1. (010)-oriented Zr2MnIn2Se6 surface [C2/m, #12], 11.3 Å thick: HSE06 magnetic moment 0.45 μB per atom
2. Li2PbGeSe4 [I-42m], neutral Pb-on-Se antisite, 32-atom cell, from the pure elements: HSE06 (remark: doubtful: it includes the strain energy of another functional's geometry) formation energy E_f 2.82 eV
3. W2Sn2Te5S3 [P1]: HSEsol (remark: doubtful: it includes the strain energy of another functional's geometry) formation energy referenced to the Cm phases of WSnTe4 and WSnS4 -8.884 meV atom⁻¹
4. (100)-oriented AgPrSb2 surface [P4/nmm, #129], 4.3 Å thick: PBEsol average nearest-neighbor distance 2.855 angstrom, slab thickness between the outermost nuclei 3.089 angstrom, minimum distance between any two atoms 2.705 angstrom
5. (110)-oriented Mo3NbTa2 surface [P4/mmm, #123], 9.0 Å thick: HSE06 calculated VBM–CBM gap 0.00 eV
6. (11-20)-oriented Cd2RaP2 surface [P-3m1, #164], 8.8 Å thick: HSE06 calculated VBM–CBM gap 1.20 eV
7. PtSnO4 [P2/m, #10], vanadium-for-Sn substitution, 1-in-4 replacement: PBEsol total magnetic moment per cell 1 μB, max. atomic spin moment ms 0.803 μB
8. AlCuAg2Sc4 [R-3m, #166]: r2SCAN cell length a 4.773 angstrom, cell length c 23.29 angstrom
9. TiHfCd2O6 [R3, #146]: r2SCAN strong-absorption onset (α = 10 μm⁻¹) 3.959 eV, 589 nm reflectivity 14.91 %, index of refraction n for 589 nm light 2.258, absorption index k at 589 nm 0.000, index of refraction n for 193 nm light 2.430, absorption index k at 193 nm 0.994
10. SnHf3O8 [P-43m, #215]: AM05 volume per atom 11.0 Å3/atom
11. Zn5Au [P21/m, #11]: vdW-DF3-opt2 electronic DOS in a window of about ±0.4 eV centered on the Fermi energy 0.263 states/eV per atom
12. 1T-NbTe2: r²SCAN+D3(BJ) cell length a 3.688 angstrom, cell length c 6.861 angstrom [experimental value: NbTe2 (P-3m1): a = 3.66 Å (nanostructure)]